DFT results

rubidium bromide (RbBr), film with its surfaces parallel to the (001) planes, about 10 Å thick, with Ag for the outermost Rb by HSE06 => calculated band gap 2.6 eV
Mo6 W1 (No. 12), (110)-oriented surface, 13.0 Å film by EAM (force field) => surface energy 2.4 J/m2
TiSi2 (P21/m) by MACE-MPA-0 (machine-learned potential) => volume 14 Å³/atom; vs measured: TiSi2 (Fddd): volume = 14.14 Å³/atom (diffraction)
hcp aluminum (No. 194), (10-10)-oriented surface, 12.3 Å film by r²SCAN => surface energy 0.9 J/m2; vs measured: Al (Fm-3m): mean surface energy = 1.08 J/m² (solid at melting point)